{"formula": "LaIn3B4O12", "sg": "R32", "xc": "DFT-PBE", "calculated direct band gap [eV]": 3.533}
{"formula": "In2S2Se", "sg": "Cc", "case": "-3% equibiaxial strain in (001)", "xc": "DFT-PBEsol", "remark": "doubtful: the gap is so narrow that the bands may be crossed or inverted", "calculated direct band gap [eV]": 0.269}
{"formula": "MnAg3", "sg": "Cmmm", "xc": "PW91", "remark": "not the ground state", "calculated band gap Eg [eV]": 0.00}
{"formula": "high quartz (silicon dioxide)", "case": "-1.2% equibiaxial strain in (11-20)", "xc": "non-SCC DFTB (tight binding)", "cell volume per atom [Å3/atom]": 12.9, "expt.": "unstrained SiO2 (P6222): volume 13.23 Å³/atom (diffraction)"}
{"formula": "tetragonal bismuthyl bromide", "xc": "r2SCAN+D3(BJ)", "orientationally averaged effective hole mass (harmonic average) [m_0]": 0.982}
{"formula": "Ga3AlSb4", "sg": "P3m1", "xc": "DFT-PBE", "cell volume per atom [Å3/atom]": 30.1}
{"formula": "TiTaRu2", "sg": "Fm-3m", "xc": "DFT-PBEsol", "cell volume per atom [Å3/atom]": 14.8}
{"formula": "SrAl2PbO6", "sg": "P4/mmm", "case": "external pressure of 8 GPa", "xc": "DFT-PBEsol", "a [Å]": 3.726, "length of lattice vector c [Å]": 7.387, "mass per unit volume [g/cm^3]": 7.200, "mean nearest-neighbour distance [Å]": 2.005, "d_min(Pb–first shell) [Å]": 2.575, "longest Pb bond length in the first coordination shell [Å]": 2.635}
{"formula": "Hf2GeSiTe2", "sg": "P-4m2", "case": "+3% (001) biaxial strain, out-of-plane dimension fixed", "xc": "DFT-PBEsol", "⟨σ∥⟩ (tension positive) [GPa]": 6.532}
{"formula": "rocksalt strontium sulphide", "sg": "Fm-3m", "xc": "DFT-PBE", "compression modulus [GPa]": 49, "expt.": "bulk modulus 58 GPa"}
{"formula": "GaAl2AsSb2", "sg": "P3m1", "case": "+1% equibiaxial strain in (11-20)", "xc": "PET-MAD-S 1.6 (machine-learned potential)", "energy relative to the unstrained structure [meV per atom]": 1.866, "⟨σ∥⟩ (tension positive) [GPa]": 1.115}
{"formula": "In5GaN6", "sg": "P3m1", "case": "uniaxial strain ε = +0.5% along [0001]", "xc": "GFN1-xTB (tight binding)", "energy relative to the unstrained structure [meV per atom]": 0.143, "uniaxial tensile stress (negative in compression) [GPa]": 0.550}
{"formula": "TaNbV2O10", "sg": "Pm", "xc": "hybrid DFT (HSE06)", "calculated band gap Eg [eV]": 3.09}
{"formula": "La4AgHgCu2Sb8", "sg": "I-42m", "case": "uniaxial strain ε = -3% along [001]", "xc": "PBE+D3(BJ)", "remark": "doubtful", "near-Fermi-level density of states (DOS, window half-width ≈ 0.4 eV) [states/eV per atom]": 0.210}
{"formula": "Cd4ZnO5", "sg": "I4/mmm", "xc": "MACE-MPA-0 (machine-learned potential)", "ΔHf [eV per atom]": -1.17}
{"formula": "BiSbSeTe2", "sg": "R3m", "case": "uniaxial strain ε = -1.2% along [0001]", "xc": "HSE06@PBE", "remark": "doubtful: the step to a band edge, which was taken from another method's bands, may not hold here", "calculated band gap Eg [eV]": 0.00}
{"formula": "VFeTiO5", "sg": "Cm", "xc": "PET-OMat-S (machine-learned potential)", "remark": "without LO-TO splitting", "maximum zone-center phonon frequency (no LO-TO splitting) [cm^-1]": 725}
{"formula": "PtCuIr", "sg": "F-43m", "xc": "PET-OMat-S (machine-learned potential)", "remark": "without LO-TO splitting", "maximum zone-center phonon frequency (no LO-TO splitting) [cm^-1]": 266}
{"formula": "TiO2 (titania)", "sg": "Pnma", "xc": "Buckingham (force field)", "remark": "doubtful: it relaxed to a cell whose proportions differ from the given one's by over 8%", "cell volume per atom [Å3/atom]": 17.2, "expt.": "TiO2 (P42/mnm): volume 10.41 Å³/atom (diffraction)"}
{"formula": "rocksalt tin(II) sulfide", "xc": "PET-OMAD-S (machine-learned potential)", "cell volume per atom [Å3/atom]": 23.6, "expt.": "volume 24.39 Å³/atom (diffraction)"}
{"formula": "Mg2Zn3O5", "sg": "Cm", "case": "+2.4% equibiaxial strain in (001)", "xc": "MACE-MPA-0 (machine-learned potential)", "energy relative to the unstrained structure [meV per atom]": 5.988, "⟨σ∥⟩ (tension positive) [GPa]": 3.159}
{"formula": "ScAlN2", "sg": "P4/mmm", "xc": "DFT-PBE", "remark": "without LO-TO splitting", "maximum zone-center phonon frequency (no LO-TO splitting) [cm^-1]": 615}
{"formula": "NiSi (nickel monosilicide)", "sg": "Pmmn", "case": "uniaxial strain ε = +1.2% along [010]", "xc": "DFT-PBEsol", "longest Ni bond length in the first coordination shell [Å]": 2.649, "average Poisson strain [%]": -0.613}
{"formula": "Na2F", "sg": "P-3m1", "xc": "DFT-PBEsol", "near-Fermi-level density of states (DOS, window half-width ≈ 0.2 eV) [states/eV per atom]": 0.160, "mean magnitude of the group velocity on the Fermi surface [10⁵ m/s]": 8.154}